{"formula": "pyrite-type PtSb2(111) slab", "case": "3.7 Å slab", "xc": "DFT-PBE", "E_vac − EF [eV]": 4.3}
{"formula": "orthorhombic SnSe", "sg": "Pnma, No. 62", "case": "freestanding sheet, 4-layer stack", "xc": "rev-vdW-DF2", "remark": "doubtful", "energy of cleavage [J/m^2]": 0.5}
{"formula": "beta-Ge3N4", "case": "Sb atom occupying a Ge lattice site, 1 of 12 replaced", "xc": "PBE+D3(BJ)", "computed HOMO-LUMO energy gap ΔEHL [eV]": 0.000}
{"formula": "Pb2Pd3S2", "sg": "R-3m, No. 166", "xc": "DFT-PBEsol", "computed HOMO-LUMO energy gap ΔEHL [eV]": 0.000}
{"formula": "ordered Cd0.5Zn0.5Te(11-20) slab", "sg": "P3m1, No. 156", "case": "13.3 Å slab", "xc": "DFT (LDA)", "VBM depth below vacuum [eV]": 5.4}
{"formula": "GaInSSe", "case": "freestanding sheet", "xc": "DFT-PBE", "length of lattice vector a [angstrom]": 3.848, "out-of-plane distance between the outermost atoms [angstrom]": 5.043}
{"formula": "BiNbLi2O6", "sg": "R-3, No. 148", "xc": "DFT-PBEsol", "electron band mass [mₑ]": 0.72}
{"formula": "AgCaP", "sg": "P-62m, No. 189", "xc": "hybrid DFT (HSE06)", "computed energy gap [eV]": 0.2}
{"formula": "CoRuSi2(001) slab", "sg": "P21, No. 4", "case": "13.7 Å slab", "xc": "DFT-PBEsol", "E_vac − EF [eV]": 4.6}
{"formula": "half-Heusler PdScSb(110) slab", "sg": "F-43m, No. 216", "case": "8.9 Å slab", "xc": "PET-OMAD-S (machine-learned potential)", "γ_surf [J/m^2]": 1.3}
{"formula": "diaspore (HAlO2)", "xc": "HSE06@PBE", "computed minimum direct band gap [eV]": 7.878}
{"formula": "ordered Sn0.5Si0.5O2(010) slab", "sg": "Cmmm, No. 65", "case": "12.9 Å slab", "xc": "DFT-PBE", "remark": "doubtful: it includes the strain energy of another functional's geometry", "γ_surf [J/m^2]": 1.1}
{"formula": "TiWSi4", "sg": "P-1, No. 2", "xc": "DFT-PBE", "length of lattice vector a [angstrom]": 3.206, "b-axis lattice constant [angstrom]": 4.611, "unit cell dimension c [angstrom]": 6.523, "calculated density [g cm⁻³]": 6.829, "avg. NN distance rNN [angstrom]": 2.637, "average distance from Ti to its 10 nearest neighbors [angstrom]": 2.657}
{"formula": "RuWN", "sg": "P4/nmm, No. 129", "case": "neutral W vacancy, vs. pure elements, 24 atoms/cell", "xc": "MACE-MPA-0 (machine-learned potential)", "E_form [eV]": 0.4}
{"formula": "body-centered cubic K(111) slab", "case": "9.0 Å slab", "xc": "DFT-PBE", "remark": "doubtful", "density of states N(E) averaged over approximately EF ± 0.2 eV [states/eV per atom]": 1.033}
{"formula": "Sn2CuPt(10-10) slab", "sg": "P-3m1, No. 164", "case": "10.6 Å slab", "xc": "RPBE", "remark": "doubtful: it includes the strain energy of another functional's geometry", "γ_surf [J/m^2]": 0.8}
{"formula": "ordered Ge0.5Si0.5O2(110) slab", "sg": "I41md, No. 109", "case": "6.5 Å slab", "xc": "r²SCAN+rVV10", "VBM depth below vacuum [eV]": 8.9}
{"formula": "FeLa2O2S2", "sg": "C2/m, No. 12", "xc": "DFT-PBEsol", "minimum nearest-neighbour distance [angstrom]": 1.915}
{"formula": "Sn2AuIrZr2", "sg": "R3m, No. 160", "case": "neutral Au vacancy, vs. pure elements, 24 atoms/cell", "xc": "r²SCAN+SOC", "remark": "doubtful: it includes the strain energy of another functional's geometry", "E_form [eV]": 2.6}
{"formula": "Cd4Mg2SSe5", "sg": "P3m1, No. 156", "xc": "PBE+D3(BJ)", "hole effective mass mh* harmonically averaged over directions [mₑ]": 0.326}
{"formula": "Pb6S5Se", "sg": "C2/m, No. 12", "xc": "DFT-PBE", "computed energy gap [eV]": 0.5}
{"formula": "CuI", "sg": "P3m1, No. 156", "case": "freestanding sheet, 2-layer stack", "experiment": "bulk CuI (F-43m): band gap = 2.95 eV (298 K)", "xc": "hybrid DFT (HSE06)", "computed energy gap [eV]": 3.1}
{"formula": "VWS2Te2", "sg": "P-6m2, No. 187", "case": "Br atom occupying a Te lattice site, 1 of 8 replaced", "xc": "PBE+D3(BJ)", "density of states N(E) averaged over approximately EF ± 0.4 eV [states/eV per atom]": 0.389, "spin polarization P close to the Fermi level [%]": -5.48, "total spin moment per cell [Bohr magnetons]": 0.451, "largest single-site spin moment (m_max) [Bohr magnetons]": 0.284}
{"formula": "ordered Sn0.2Si0.8C", "sg": "P3m1, No. 156", "case": "neutral Si vacancy (site 2 of 4), supercell of 30 atoms", "xc": "DFT-PBE", "remark": "doubtful: the moment doesn't fit the electron count, so bands are partly filled on this k-mesh", "total spin moment per cell [Bohr magnetons]": 1.795, "largest single-site spin moment (m_max) [Bohr magnetons]": 0.661}
{"formula": "AuKS(100) slab", "sg": "Cmcm, No. 63", "case": "9.4 Å slab", "xc": "r²SCAN+D4", "VBM depth below vacuum [eV]": 4.4}
{"formula": "SnHgSe3", "sg": "P3m1, No. 156", "case": "freestanding sheet, 1 layer thick", "xc": "PBE+D3(BJ)", "energy of cleavage [J/m^2]": 0.4}
{"formula": "Sc2InAl3N6", "sg": "P31m", "xc": "DFT-PBE", "remark": "doubtful: it includes the strain energy of another functional's geometry", "heat of formation [eV atom⁻¹]": -1.1}
{"formula": "TaSnSe4", "sg": "P2/m", "case": "sheet, 2 layers", "xc": "DFT (LDA)", "E_vac − EF [eV]": 5.6}
{"formula": "Ga2Zr3", "sg": "P4/mbm, No. 127", "experiment": "volume = 19.94 Å³/atom (diffraction)", "xc": "DFT-PBE", "mean atomic volume [Å³/atom]": 20}
{"formula": "SnPb2Se3(100) slab", "sg": "Immm, No. 71", "case": "6.4 Å slab", "xc": "DFT-PBE", "remark": "doubtful: it includes the strain energy of another functional's geometry", "γ_surf [J/m^2]": 0.5}
{"formula": "Sn4As3", "sg": "R-3m, No. 166", "xc": "DFT (r2SCAN)", "density of states N(E) averaged over approximately EF ± 0.4 eV [states/eV per atom]": 0.304}
{"formula": "ordered Zr0.5Ti0.5Si(100) slab", "sg": "Pmn21, No. 31", "case": "3.7 Å slab", "xc": "DFT-PBE", "avg. NN distance rNN [angstrom]": 2.523, "film thickness t from the outermost nuclear positions [angstrom]": 2.111, "minimum nearest-neighbour distance [angstrom]": 2.409}